First-principles data

sodium lanthanum indium iodide (NaLaIn2I6) [R3], -3% uniaxial strain along [0001] by DFT (PBEsol) (remark: doubtful: two programs disagree under PBEsol) => electron effective mass m* 3.44 m₀
BaSiN2O8 [C2/m] by HSE06 hybrid DFT => formation energy per atom -1.0 eV atom⁻¹
FeAlGe [I4mm] by DFT (PBEsol) => formation energy per atom -0.2 eV atom⁻¹
strontium iridium gallium oxide (SrIrGaO6) [P312] by HSE06 hybrid DFT (remark: doubtful) => calculated VBM–CBM gap 0.7 eV
tetradymite-type Bi2Te2Se [R-3m], +1.5% uniaxial strain along [1-100] by MACE-MPA-0+D3(BJ) (machine-learned potential) => volume 32 Å³ per atom
ordered AlP0.4As0.4Sb0.2 [C2], on the lattice of Ga5P2As2Sb by HSE06 hybrid DFT => calculated VBM–CBM gap 1.9 eV
Mg2P2O7 [P21/c], on the lattice of Fe2P2O7 by r2SCAN meta-GGA => electron effective mass m* 0.46 m₀
MnFe2CoNi [Fmm2], +1% uniaxial strain along [010] by r2SCAN meta-GGA => net spin moment 1.8 μB per atom
FrK2Ag3Sb2 [R-3m] by MS1 (remark: doubtful: it includes the strain energy of another functional's geometry) => formation energy per atom -0.4 eV atom⁻¹
niobium gallium nitride (Nb3GaN) [Cmcm], -0.8% biaxial strain in the (001) plane by DFT (PBEsol) => N(E) within ~0.2 eV of E_F 0.502 states/eV per atom, E_strain 2.261 meV per atom, mean in-plane normal stress in the tension-positive convention -3.225 GPa
Zr2AuNiCu2In2 [P-4m2] by SevenNet-l3i5 (machine-learned potential) => c44 37.28 GPa, ν (Hill average) 0.391, speed of sound (longitudinal, polycrystalline) 3.899 km s⁻¹, transverse wave speed c_T in a polycrystalline solid 1.647 km s⁻¹, Debye temperature Θ_D from the average sound velocity 214.5 K
Hf3In2 [R-3m] by DFT (PBEsol) => volume 21 Å³ per atom
calcium iridium oxide (Ca6IrO) [P-31m] by DFT-LDA (remark: doubtful: the average over energy may be far from the value at the Fermi level itself, and can even change the other way) => N(E) within ~0.2 eV of E_F 0.646 states/eV per atom
Ba2Cu2PBiO [Cm] by SevenNet-0 (machine-learned potential) => frequency of the lowest Γ-point optical mode (negative values denote imaginary frequencies) 45.45 cm-1
D019 Ti3In, -1% uniaxial strain along [1-100] by r2SCAN meta-GGA => N(E) within ~0.2 eV of E_F 0.867 states/eV per atom, E_strain 0.828 meV per atom, tension-positive uniaxial stress -1.281 GPa
GaAl4BP6 [Cm], +3% uniaxial strain along [010], other dimensions held by r2SCAN meta-GGA => average distance from each atom to its closest neighbor 2.255 Å, minimum distance from P to its nearest neighbors 1.997 Å, distance from P to its farthest first-shell neighbor 2.439 Å
rhombohedral LaAlO3 by PET-OMat-S (machine-learned potential) => volume 11 Å³ per atom; vs measured: volume 11.05 Å³/atom (diffraction)
calcium gallium telluride (Ca2GaTe4) [P21/m], on the lattice of Ba2GaTe4 by r2SCAN meta-GGA (remark: doubtful: the result may have an error that comes from the set-up or the analysis) => average Ca-site bond length (first coordination sphere) 3.660 Å
intermetallic RuNi2Pt2Pd [P4/mmm], +2% biaxial strain in the (001) plane by PBEsol+DMFT => largest long-lived d-shell local moment in the paramagnetic state 0.392 μ_B, instantaneous d-shell moment (maximum over sites) 1.621 μ_B, m*/m_band 1.846
L12 VPd3, +0.5% biaxial strain in the (001) plane by AM05 => net spin moment 0.3 μB per atom
intermetallic MnFe5Ga2 [I4/mmm] by DFT (PBEsol) => crystallographic density D_x 8.529 g cm⁻³, average distance from each atom to its closest neighbor 2.454 Å, cell parameter a 4.193 Å, c lattice constant 10.49 Å, average Fe-site bond length (first coordination sphere) 2.610 Å
cubic CaSiO3 perovskite, -2.25% biaxial strain in the (001) plane, other dimensions held by DFT-LDA => electron effective mass m* 0.43 m₀
cesium gold sulfide (CsAuS2) [Cmcm] by DFT (PBEsol) => formation energy per atom -0.6 eV atom⁻¹
C5H6N2O4 [P-1], at 6 GPa by HSE06+D3 => calculated minimum direct band gap 4.582 eV